Calculated properties

Compound, Symmetry, System, Functional, Remark, Result, lab value
SiSn, P6₃/mmc, -, r2SCAN, -, formation energy 0.49 eV per atom, -
NaAs2, Fd-3m, -, r2SCAN, doubtful, density of states within about 0.2 eV of the Fermi level 0.250 states/eV per atom, -
Cu₂O, Pn3̄m, -, PET-OMAD-S (machine-learned potential), -, volume 12.6 Å³ per atom, volume 12.97 Å³/atom (diffraction)
SnGeSi₆, Cm, (010) plane strained biaxially by +1.6%, PBE0@PBE, -, computed smallest direct gap 1.788 eV, -
SnZnO₂, P2₁/m, -, PBE+D3(BJ), -, volume 15.0 Å³ per atom, -
LiCrTiO₄, Imma, -, MACE-MPA-0 (machine-learned potential), -, shear modulus (Hill average) 48.49 GPa; Young's modulus (Hill average) 126.7 GPa; Poisson's ratio (Hill average) 0.306; longitudinal speed of sound in a polycrystal 6.774 km/s; transverse speed of sound in a polycrystal 3.581 km/s; elastic Debye temperature 540.6 K, -
Li2TaNbO6, R-3, -3.6% uniaxial strain along [0001], GW (G₀W₀@PBE), -, computed band gap 4.14 eV, -
MnZn, Pm-3m, -, r2SCAN, -, magnetic moment 1.89 μB per atom, -
InCuO, Cmme, -, PBEsol, doubtful, formation energy -0.43 eV per atom, -
InGaAl₅As₇, Cm, "uniaxial ε_[010] = +2%, ε⊥ = 0", PBE, -, "hole mass (harmonic mean over directions) 0.182 m_e; energy relative to the unstrained cell 3.451 meV/atom; uniaxial stress, positive in tension 2.276 GPa", -
MgCu2SnS4, I-4, -, PBEsol, -, hole mass (harmonic mean over directions) 0.266 m_e, -
Li₂TiO₃, C2/c, -, rigid-ion Morse (force field), -, volume 8.9 Å³ per atom, -
Rb₃As₅O₉, P31m, -, BLYP, -, electron effective mass 0.64 electron masses, -
Ga3AlP4, Amm2, at 3 GPa, PBEsol, -, hole mass (harmonic mean over directions) 0.246 m_e, -
W₂Ti₂SeSTe₆, Pm, -, optB88-vdW, -, density of states within about 0.4 eV of the Fermi level 0.409 states/eV per atom, -
Ag₂SnBr₆, Fm3̄m, -, PET-OMat-S+D3(BJ) (machine-learned potential), -, volume 29.3 Å³ per atom, -
VRuSi, F4̄3m, -, PBE, -, formation energy -0.24 eV per atom, -
W₂MoO₉, P4/mmm, -, CHGNet 0.3.0 (machine-learned potential), without LO-TO splitting, highest zone-center phonon 819 cm⁻¹, -
Al₂AsSb, R3m, -, PET-OMat-S (machine-learned potential), -, volume 26.8 Å³ per atom, -
D023 HfAl3, I4/mmm, -, revTPSS, -, volume 16.8 Å³ per atom, -
MnFeNi₆, P4/mmm, "ε_biax = +2.4% in the (110) plane, all other strains zero", PW91, -, computed band gap 0.00 eV, -
V₆SnGe, Pm3̄, (001) plane strained biaxially by -3%, PBE, -, "density of states within about 0.2 eV of the Fermi level 1.208 states/eV per atom; energy relative to the unstrained cell 22.73 meV/atom; mean in-plane stress, positive in tension -9.732 GPa", -
NbP, P6̄m2, -, AM05, -, volume 15.6 Å³ per atom, -
YCuTe₂, P3m1, (101̄0) plane strained biaxially by -1.2%, PBEsol, -, lattice constant c 6.700 Å; density 6.343 g/cm³; mean distance to the nearest neighbour 2.663 Å; shortest distance from Cu to its first shell of neighbours 2.543 Å; longest distance from Cu to its first shell of neighbours 2.574 Å; strain normal to the (10-10) plane 1.032 %, -
Sr2GaVO6, Fm-3m, -, WC, doubtful, hole mass (harmonic mean over directions) 1.171 m_e, -
graphite (C), P63/mmc, "+1% biaxial strain in the (0001) plane, other dimensions held", GFN1-xTB (tight binding), -, "energy relative to the unstrained cell 7.785 meV/atom; mean in-plane stress, positive in tension 14.22 GPa", -
MgZn₄O₅, R3m, (101̄0) plane strained biaxially by -2%, PBEsol, -, lattice constant c 38.61 Å; density 5.222 g/cm³; mean distance to the nearest neighbour 1.960 Å; shortest distance from Zn to its first shell of neighbours 1.961 Å; longest distance from Zn to its first shell of neighbours 1.971 Å; strain normal to the (10-10) plane 2.239 %, -
Mo₃Pt, Pm3̄m, -, EAM (force field), -, volume 16.6 Å³ per atom, Mo3Pt (Pm-3n): volume 15.50 Å³/atom (diffraction)
Zr6CP5, C2/m, -, SevenNet-l3i5 (machine-learned potential), without LO-TO splitting, highest zone-center phonon 514 cm⁻¹, -
Al₂NP, P6̄m2, -, PBE+D3(BJ), -, computed smallest direct gap 0.622 eV, -
Ga₂BiSe₄, P4/nnc, -, LDA, -, computed band gap 1.73 eV, -
cubic MnZrF6, Fm-3m, -, MACE-MPA-0 (machine-learned potential), -, shear modulus (Hill average) 25.08 GPa; Young's modulus (Hill average) 68.32 GPa; elastic constant C11 173.8 GPa; elastic constant C12 36.75 GPa; elastic constant C44 10.79 GPa; Poisson's ratio (Hill average) 0.362, -